Computed values

SrY2Se4 (Pnma) was studied in DFT-HSE06, where its theoretical direct band gap equals 2.21 eV. Within DFT-HSE06, Li5ScO4 (P2/m) is found to have a theoretical direct band gap of 5.72 eV. Within DFT-r2SCAN, Sr3CdO4 (R-3c) is found to have a theoretical direct band gap of 1.85 eV. Within DFT-HSE06, LiNdTi2O6 (Pmc2_1) (remark: 4f levels left out) is found to have a theoretical direct band gap of 4.81 eV and a theoretical SOC-corrected band gap of 4.71 eV. As measured, ZnGa2GeN4 (alloy, P63mc) has a band gap of 3.02 eV. ZnGa2GeN4 (Pmn2_1) was studied in DFT-HSE06, where its theoretical direct band gap equals 3.24 eV, its theoretical density equals 6.09 g/cm^3 and its energy relative to competing phases equals -1 meV/atom. chekhovichite (Bi2Te3O8(TeO3)) was studied in DFT-HSE06, where its theoretical direct band gap equals 4.11 eV and its theoretical SOC-corrected band gap equals 3.83 eV. Within DFT-HSE06, Li2CdTiO4 (I-42m) is found to have a theoretical direct band gap of 5.35 eV, a theoretical SOC-corrected band gap of 4.54 eV, a theoretical density of 4.13 g/cm^3 and an energy relative to competing phases of 30 meV/atom. Sc2SeS2 (Immm) was studied in DFT-r2SCAN, where its theoretical direct band gap equals 1.91 eV. Within DFT-HSE06, GaGeO3 (P-31m) is found to have a theoretical direct band gap of 4.00 eV, a theoretical SOC-corrected band gap of 3.91 eV, a theoretical density of 5.08 g/cm^3 and an energy relative to competing phases of 33 meV/atom. Ca5As4P4 (C2/m) was studied in DFT-HSE06, where its theoretical direct band gap equals 1.70 eV. La2ThS5 (Pnma) was studied in DFT-HSE06, where its theoretical direct band gap equals 2.26 eV. KZrVF7 (Pnna) was studied in r2SCAN+U, where its theoretical direct band gap equals 2.34 eV. MgZr2O5 (Cmcm) was studied in DFT-HSE06, where its theoretical direct band gap equals 6.16 eV. Within HSE06+D3, AgIn3Sb2Te2 (P-4m2) is found to have a theoretical direct band gap of 0.61 eV, a theoretical SOC-corrected band gap of 0.38 eV, a theoretical density of 6.00 g/cm^3 and an energy relative to competing phases of 20 meV/atom. In experiments on CaAl2O4 (P21/c), the density is 2.98 g/cm³ (monoclinic, 298 K). Within HSEsol, CaAl2O4 (P21/c) is found to have a theoretical direct band gap of 6.30 eV, a theoretical density of 3.06 g/cm^3 and an energy relative to competing phases of 40 meV/atom. As measured, Cu3TaS4 (P-43m) has a band gap of 2.75 eV (powder, optical measurement). sulvanite-type Cu3TaS4 (P-43m) was studied in DFT-HSE06, where its theoretical direct band gap equals 3.44 eV and its theoretical SOC-corrected band gap equals 2.89 eV. Within r2SCAN+U, manganese orthogermanate (Pnma) is found to have a theoretical direct band gap of 1.88 eV and a theoretical SOC-corrected band gap of 1.88 eV. As measured, Pb2TeO5 (C2/c) has a density of 8.806 g/cm³ (ottoite, calculated from X-ray cell). Pb2TeO5 (C2/c) was studied in DFT-HSE06, where its theoretical direct band gap equals 3.76 eV, its theoretical density equals 8.63 g/cm^3 and its energy relative to competing phases equals -25 meV/atom. Within DFT-HSE06, TlCu2Se3 (C2/m) is found to have a theoretical direct band gap of 1.12 eV, a theoretical SOC-corrected band gap of 1.06 eV, a theoretical density of 6.55 g/cm^3 and an energy relative to competing phases of 36 meV/atom. Within DFT-HSE06, Ag2CdSnSe3S (Pc) is found to have a theoretical direct band gap of 1.16 eV. Within DFT-HSE06, skutterudite Sn3Ir2S3 (R-3) is found to have a theoretical direct band gap of 1.36 eV. strontium orthosilicate (Imma) was studied in DFT-HSE06, where its theoretical direct band gap equals 4.81 eV. Within DFT-HSE06, Bi4O4Se3 (Cm) is found to have a theoretical direct band gap of 1.56 eV. AgIn2AsTe2 (I-4m2) was studied in DFT-HSE06, where its theoretical direct band gap equals 0.49 eV, its theoretical density equals 5.75 g/cm^3 and its energy relative to competing phases equals 13 meV/atom.